DFT results

When the sodium indium tungsten oxide NaInW₂O₈ (P2/c) is calculated with r2SCAN, the O 2p electron count per atom (filled states) is 4.8 and the normalized first moment of the occupied O 2p projected density of states about the VBM is -2.17 eV.
When MnNi₄Ir intermetallic (Cmmm) is calculated with r2SCAN, the mean atoms-in-molecules (AIM) charge on Mn is 0.84 e, the mean atoms-in-molecules (AIM) charge on Ni is -0.01 e and the mean atoms-in-molecules (AIM) charge on Ir is -0.82 e.
We ran r2SCAN on Y₄Ni₂InSn₄ intermetallic (C2/m) and found that its DOS(E_F) (with SOC) is 0.39 per eV per atom.
We ran r2SCAN on Cu2NiSn (Pmmn) and found that its spectral position of the reflectivity minimum is 550 nm and its dip reflectance is 43 %.
When the indium tantalum vanadium oxide InTaVO₆ (C2/c) is calculated with HSE06, the calculated minimum vertical gap between the valence and conduction bands is 2.61 eV and the calculated band gap with SOC is 2.61 eV.
We ran r2SCAN on Rh2CrGa (I4/mmm) and found that its imaginary part of the interband dielectric function at 0.5 eV is 43, its imaginary part of the interband dielectric function at 0.75 eV is 38, its imaginary part of the interband dielectric function at 1 eV is 39, its imaginary part of the interband dielectric function at 1.25 eV is 43, its imaginary part of the interband dielectric function at 1.5 eV is 34 and its imaginary part of the interband dielectric function at 2 eV is 34.
We ran r²SCAN+rVV10 shifted to the HSE06 gap on Ag₃TeS₃I (R3m) and found that its zero-frequency electronic refractive index is 2.66, its electronic dielectric constant is 7.10, its n(589 nm) is 3.09, its static electronic birefringence is 0.138, its birefringence (λ = 589 nm) is 0.148 and its E_onset (direct absorption, α = 1/μm) is 2.10 eV.
When TaNi₆Zn intermetallic (P4/mmm) is calculated with r2SCAN, the site-projected magnetic moment of Ta is -0.04 Bohr magnetons.
When Hf2PSe (R3m) is calculated with r2SCAN, the modulus of rigidity (G) is 62.0 GPa, the Young's modulus is 160 GPa, the Poisson ratio is 0.29, the density ρ is 10.3 g cm⁻³, the bulk modulus B is 129 GPa and the universal elastic anisotropy (A_U) is 0.60.
When the chromium iridium bromide CrIrBr₆ (C2) is calculated with r²SCAN+U+rVV10, the Cr 3d electron count per atom (filled states) is 4.6, the normalized first moment of the occupied Cr 3d projected density of states about the VBM is -2.95 eV, the Ir 5d electron count per atom (filled states) is 7.6, the normalized first moment of the occupied Ir 5d projected density of states about the VBM is -2.27 eV, the Br 4p electron count per atom (filled states) is 5.3 and the normalized first moment of the occupied Br 4p projected density of states about the VBM is -3.02 eV.
When ScCr6GaGe5 (Pm) is calculated with r2SCAN, the resistivity–mean free path product along the worst axis is 112 ×10⁻¹⁶ Ω m².
When Y6PdSe2S3 (C2/m) is calculated with r2SCAN, the principal component of the electric field gradient at the selenium site is 2.26 ×10²¹ V/m² and the electric field gradient asymmetry η at the selenium nucleus is 0.26.
When Sc₄Ni₅Al intermetallic (P4/mmm) is calculated with r2SCAN, the incompressibility is 124 GPa.
When CeCu4Al8 (I4/mmm) is calculated with r2SCAN, the mean atoms-in-molecules (AIM) charge on Ce is 1.14 e, the mean atoms-in-molecules (AIM) charge on Cu is -1.34 e and the mean atoms-in-molecules (AIM) charge on Al is 0.53 e.
When the cesium copper arsenide Cs₂CuAs (Cmcm) is calculated with r²SCAN+rVV10, the convex hull distance ΔE_hull is 0.0 meV per atom, the cohesive energy E_c is 2.63 eV atom⁻¹ and the density ρ is 4.99 g cm⁻³.
When C₁₄H₁₁NO₂ (P1̄) is calculated with r²SCAN+rVV10, the elastic tensor component C45 is 3.1 GPa, the elastic tensor component C46 is 5.5 GPa and the elastic tensor component C56 is -1.5 GPa.
When SnSbSe (R3̄m) is calculated with r²SCAN+rVV10, the ratio of bulk modulus to shear modulus is 1.77, the longitudinal sound velocity is 2.99 km s⁻¹, the shear wave velocity is 1.70 km s⁻¹, the Debye-averaged speed of sound is 1.89 km s⁻¹, the Debye temperature (Θ_D) is 182 K and the glass limit of κ_lat is 0.37 W m-1 K-1.
We ran r2SCAN on YScZn (I4mm) and found that its Y 4d electron count per atom (filled states) is 2.4, its band center ε_4d − E_F of occupied Y states is -1.30 eV, its Sc 3d electron count per atom (filled states) is 1.9, its band center ε_3d − E_F of occupied Sc states is -1.11 eV, its Zn 3d electron count per atom (filled states) is 9.9 and its band center ε_3d − E_F of occupied Zn states is -7.20 eV.
We ran r2SCAN on BaGa₃Al₄ intermetallic (P4/mmm) and found that its mean Bader atomic volume of barium is 25.8 Å3, its mean Bader atomic volume of gallium is 27.3 Å3 and its mean Bader atomic volume of aluminum is 15.1 Å3.
When HoRuB4 (Pbam) is calculated with r2SCAN, the CIE 1976 lightness is 72, the CIELAB a* is -1, the colour coordinate b* is -1 and the C* (CIELAB color) is 2.
We ran HSE06 on the sodium calcium scandium chloride NaCaScCl₆ (P3̄1c) and found that its calculated E_g is 5.48 eV.
We ran HSE06 on the thallium vanadium oxide TlV₄O₁₀ (P1̄) and found that its highest V on-site moment magnitude within atom-centered spheres is 0.63 Bohr magnetons.
We ran r2SCAN on the scandium hafnium phosphide Sc₂HfP (Cmcm) and found that its bare conduction-electron plasma energy E_p is 2.72 eV, its lowest bare plasma energy over all polarisations is 1.14 eV, its position of the lowest plasmon resonance is 17.10 eV, its solar energy absorption of an opaque layer is 50 %, its T_vis of a 10 nm film is 26 % and its spectral extent of optical hyperbolicity is 0.00 eV.
We ran r²SCAN+rVV10 on P₄O₆ (P2₁/m) and found that its ΔE_f is -1.63 eV atom⁻¹. Measurements on it find a formation enthalpy of -1600 kJ/mol, or -1.7 eV/atom (bomb combustion calorimetry).